With r2SCAN meta-GGA, we obtain for Sc2InAlN4 (space group C2/m) a volume per atom of 11.0 Å3/atom.

Calculations on Fe5Ir (space group Cmmm) with PET-OMat-S (machine-learned potential) yield a heat of formation of -0.03 eV/atom.

With HSEsol, we obtain for Ta3Pd (space group No. 65) a bulk modulus B_0 of 221 GPa.

Calculations on Ga3InAsSb2P (space group No. 6) with HSE06 hybrid DFT yield a volume per atom of 26.4 Å3/atom.

With RPA@r²SCAN, we obtain for ZnPd2Cu (space group No. 225) a heat of formation of -0.47 eV/atom.

With r2SCAN meta-GGA, we obtain for NaCl-type cadmium selenide a volume per atom of 23.0 Å3/atom. When CdSe (P63mc) is measured, the volume is 28.05 Å³/atom (diffraction).

With Stillinger-Weber (force field), we obtain for Cd4HgSSe4 (space group No. 160) (+1.6% biaxial strain in the (0001) plane) a strain energy of 4.751 meV/atom and an average of the two in-plane principal stresses (tension taken as positive) of 1.717 GPa.

With PBEsol+D3, we obtain for CsKBrI (space group No. 160) (-1% uniaxial strain along [0001]) a strain energy of 0.143 meV/atom and a σ (uniaxial, tension positive) of -0.106 GPa.

Calculations on CsCl-type ruthenium aluminide with HSE06 hybrid DFT (remark: without LO-TO splitting) yield a maximum zone-center phonon frequency (no LO-TO splitting) of 317 cm⁻¹.

Calculations on Ca2Rh3Cu2B4 (space group Fmmm) with r2SCAN meta-GGA yield a density ρ of 6.371 g/cm³, an average nearest-neighbor distance of 2.258 Å, an a of 5.425 Å, a length of lattice vector b of 9.652 Å, a length of lattice vector c of 11.13 Å and a mean Cu-site bond distance (CN = 4) of 2.079 Å.

Calculations on ZnCo2Ga (space group No. 225) with PET-OMat-S (machine-learned potential) (remark: without LO-TO splitting) yield a maximum zone-center phonon frequency (no LO-TO splitting) of 248 cm⁻¹.

With evGW@r²SCAN, we obtain for AlSiTe3 (space group C2/m) (+1% biaxial strain in the (001) plane) a theoretical direct gap E_g,dir of 2.072 eV.

Calculations on Al2SnSe (space group No. 122) with DFT (PBEsol) (remark: doubtful) yield a mean clamped-ion dielectric constant of 13.68 and a polarization-averaged long-wavelength refractive index of 3.698.

Calculations on BaCu2VS4 (space group No. 23) with WC yield a magnetic moment of 0.12 μB per atom.

Calculations on NaY2AgSe4 (space group No. 10) (at 1 GPa) with r2SCAN meta-GGA yield a volume per atom of 24.3 Å3/atom.

With HSE06 hybrid DFT, we obtain for LiCa2AgBr6 (space group No. 146) (+4.5% uniaxial strain along [1-100]) a length of lattice vector c of 19.45 Å, a density ρ of 3.765 g/cm³, an average nearest-neighbor distance of 2.785 Å, a d_min(Br–first shell) of 2.661 Å, a d_max from Br to its first coordination shell of 3.200 Å and a strain averaged over the two transverse directions of -1.528 %.